Calculated properties

full-Heusler Co2MnSi / GGA-PBEsol / elastic modulus C12 192.6 GPa / elastic modulus C44 160.1 GPa / maximum local spin moment 2.936 μB / ν (Hill average) 0.289 / longitudinal wave speed c_L in a polycrystal 7.232 km/s / polycrystalline transverse sound velocity 3.941 km/s; vs experimental value: ordered moment 3.57 μB (Heusler, for Mn)
fcc Co / GGA-PBEsol / elastic modulus C12 190.3 GPa / elastic modulus C44 168.2 GPa / maximum local spin moment 1.669 μB / ν (Hill average) 0.285 / longitudinal wave speed c_L in a polycrystal 6.477 km/s / polycrystalline transverse sound velocity 3.549 km/s; vs experimental value: C12 160 GPa (298 K), C44 92 GPa (298 K), Poisson's ratio 0.337 (β (fcc), 298 K); Co (P63/mmc): longitudinal speed of sound 5.827 km/s (298 K), transverse speed of sound 3.049 km/s (298 K); Co (cubic close-packed (fcc), nanocrystalline, Fm-3m): ordered moment 1.8 μB (film, 21.6 nm, for Co, 300 K, SQUID magnetometry)
bcc Fe / GGA-PBEsol / elastic modulus C12 173.5 GPa / elastic modulus C44 131.5 GPa / maximum local spin moment 2.135 μB / ν (Hill average) 0.297 / longitudinal wave speed c_L in a polycrystal 6.520 km/s / polycrystalline transverse sound velocity 3.505 km/s; vs experimental value: C12 135 GPa (α, single crystal, 298 K), C44 117 GPa (bcc), ordered moment 2.22 μB (bcc, for Fe, polarised neutron diffraction), Poisson's ratio 0.28 (α, 293 K), longitudinal speed of sound 5900 m/s (typical value), transverse speed of sound 3.24 km/s (polycrystal, 295 K)
MnZn intermetallic (space group Pm-3m) / DFT-LDA / elastic modulus C12 156.2 GPa / elastic modulus C44 132.4 GPa / maximum local spin moment 2.603 μB / ν (Hill average) 0.365; vs experimental value: Mn0.50Zn0.50 (alloy, β1, CsCl type, Pm-3m): ordered moment 3.4 μB (for Mn, canted, total Mn moment, neutron diffraction)